Simulation summary

| crystal | symmetry | case | measured | method | remark | result |
|---|---|---|---|---|---|---|
| Ga2AlPAs2 | P3m1 | (11-20) face, 5.9 Å film | - | HSE06@PBE | - | ionization potential 5.65 eV |
| TaNbO5 | Pm | neutral O vacancy (next to 2 Ta), 28-atom cell | - | DFT (PBEsol) | - | calculated largest energy gap near the Fermi level 2.094 eV; calculated gap between the highest occupied and lowest unoccupied levels 0.000 eV |
| hexagonal FeTe | P63/mmc | - | - | DFT (PBEsol) | - | magnetic moment 0.75 μB per atom |
| CuSnO2 | P4mm | - | - | rev-vdW-DF2 | - | formation energy from the elements -0.96 eV per atom |
| KCl | - | (001) face, 6.2 Å film | KCl (Fm-3m): electron affinity = 0.413 eV | DFT (r2SCAN) | - | E_vac − E_CBM 0.76 eV |
| NiPd3GeSi3 | Pm | - | - | DFT (r2SCAN) | - | density of states within about 0.4 eV of the Fermi energy 0.269 states/eV per atom |
| TaSiC2 | P63mc | neutral Si vacancy, 32-atom cell | - | DFT (PBE) | - | density of states within about 0.4 eV of the Fermi energy 0.341 states/eV per atom |
| TiMo | Cmme | (010) face, 9.1 Å film | - | DFT (PBEsol) | - | density of states within about 0.2 eV of the Fermi energy 1.415 states/eV per atom |
| gamma-InSe | R3m | nanosheet, 1 layer | InSe (R3m): band gap = 1.47 eV (nanostructure, 5 layers, 300 K, Photoluminescence) | HSE06@PBE | - | calculated VBM–CBM gap 2.32 eV |
| In4AlP4As | R3m | (11-20) face, 8.3 Å film | - | MS2 | doubtful: it includes the strain energy of another functional's geometry | surface energy 0.66 J m-2 |
| Sn3SSe5 | Cm | - | - | PBE+D3(BJ) | - | m_e* 0.28 m₀ |
| Co3Pd | Pmm2 | Cu substitutional on Co (CuCo) (site 3 of 3), 16.7% Cu | - | DFT (r2SCAN) | - | density of states within about 0.4 eV of the Fermi energy 0.832 states/eV per atom; spin polarization around the Fermi energy -67.68 %; net spin magnetization integrated over the cell 10.21 Bohr magnetons; largest on-site spin moment 2.086 Bohr magnetons |
| CrB-type ZrPt | - | (001) face, 12.8 Å film | - | CHGNet 0.3.0 (machine-learned potential) | - | surface energy 1.05 J m-2 |
| lithium-intercalated graphite (LiC6) | - | neutral O interstitial (O(i)), 42-atom cell, Li-rich | - | SevenNet-0 (machine-learned potential) | - | ΔE_f 0.30 eV |
| ordered Hf0.2Ti0.8N | Immm | - | Hf0.2Ti0.8N (alloy, Fm-3m): Young's modulus = 447 GPa (film, Berkovich nanoindentation) | SevenNet-0 (machine-learned potential) | - | Voigt–Reuss–Hill shear modulus 126.6 GPa; Hill Young's modulus E_H 330.9 GPa; Poisson's ratio (Voigt–Reuss–Hill average) 0.307; v_L (polycrystal) 7.923 km s⁻¹; transverse wave speed c_T in a polycrystalline solid 4.180 km s⁻¹; Debye characteristic temperature from elastic data 643.9 K |
| MgTlH3 | Pm-3m | Zn substituting for Tl, 1 in 8 | - | DFT (PBE) | doubtful | net spin magnetization integrated over the cell 0.407 Bohr magnetons; largest on-site spin moment 0.135 Bohr magnetons |
| Sc2O3 | R-3c | (10-11) face, 6.6 Å film | - | DFT (PBEsol) | - | mean nearest-neighbor separation 2.027 Å; film thickness t from the outermost nuclear positions 4.456 Å; shortest interatomic contact 1.977 Å |
| FeB-type TiSi | Pnma | Sc substitutional on Ti (ScTi), 6.25% Sc | - | DFT (PBE) | - | unit-cell parameter a 6.579 Å; unit-cell edge length b 3.650 Å; length of lattice vector c 5.028 Å; average distance from the dopant site to its 7 nearest neighbors 2.680 Å; change in cell volume per atom 1.212 % |
| ordered PbS0.5Se0.5 | P4/mmm | (110) face, 6.1 Å film | - | DFT (PBE) | - | ionization potential 4.46 eV |
| MgZn5O6 | Cm | Cu substitutional on Zn (CuZn) (site 5 of 5), 1 in 15 | - | DFT (r2SCAN) | - | unit-cell parameter a 11.78 Å; unit-cell edge length b 3.250 Å; length of lattice vector c 7.651 Å; average distance from the dopant site to its 4 nearest neighbors 1.980 Å; change in cell volume per atom -0.066 % |
| ordered Ta0.5Nb0.5P | Imm2 | (100) face, 8.3 Å film | - | DFT (PBE) | - | WF 4.13 eV |
| ordered AlSe0.5S0.5 | P-6m2 | P substitutional on Se (PSe), 1 in 18 | - | revTPSS | doubtful: it includes the strain energy of another functional's geometry | energy of substitution 1.92 eV |
| ordered Hf0.5Zr0.5N | P4/mmm | - | - | r²SCAN+rVV10 | - | volume per atom 11.7 A^3/atom |
| HgGeSb2 | R3m | (11-20) face, 9.0 Å film | - | DFT (LDA) | doubtful | WF 4.58 eV |
| NbWSe3Te | P3m1 | - | - | DFT (r2SCAN) | doubtful: it includes the strain energy of another functional's geometry | formation energy from the elements -0.62 eV per atom |
| Mn2ZrSnO6 | R3 | - | - | PET-OMat-S (machine-learned potential) | not the ground state | transverse wave speed c_T in a polycrystalline solid 3.569 km s⁻¹; Debye characteristic temperature from elastic data 512.8 K |
| orthorhombic CaCl2 | Pnnm | - | - | DFT (PBEsol) | doubtful: the cells may differ in a second way, such as a distortion that only some of them made, so their differences needn't come from the stated change | average high-frequency dielectric constant 2.855 |
| fluorite-type Al2Cu | Fm-3m | neutral Al interstitial (Al(i)), 24-atom cell, Al-rich | - | DFT (PBE) | doubtful: it includes the strain energy of another functional's geometry | ΔE_f 1.00 eV |
| 3R-NbSe2 | R3m | nanosheet, 3 layers | NbSe2 (P63/mmc): work function = 5.9 eV | DFT (r2SCAN) | doubtful: the result may have an error that comes from the set-up or the analysis | WF 5.73 eV |
| TiPdSi2 | Pmc21 | (010) surface, 14.3 Å film | - | DFT (PBEsol) | - | density of states within about 0.2 eV of the Fermi energy 0.590 states/eV per atom |
| Cu3In2AlO6 | C2/m | (100) face, 7.0 Å film | - | DFT (PBEsol) | - | E_vac − E_CBM 5.49 eV |
| Zn2ScInAl2O8 | C2/m | - | - | hybrid DFT (HSE06) | - | calculated VBM–CBM gap 4.45 eV |